First-principles data

We ran DFT-r2SCAN on MgSb2(PO4)2(OH)2 (P1, No. 1) and found that its G is 17 GPa and its elastic modulus is 43 GPa.
When Rb2Se2 (P-62m, No. 189) is calculated with DFT-r2SCAN, the G is 7 GPa and the elastic modulus is 19 GPa.
When BaNi3Si2 (C2/m) is calculated with DFT-r2SCAN, the G is 30 GPa and the elastic modulus is 78 GPa.
When V3Si (P42/n) is calculated with DFT-r2SCAN, the G is 52 GPa and the elastic modulus is 143 GPa. Experimentally, V3Si (Pm-3n) has a Young's modulus of 213 GPa (ultrasonic).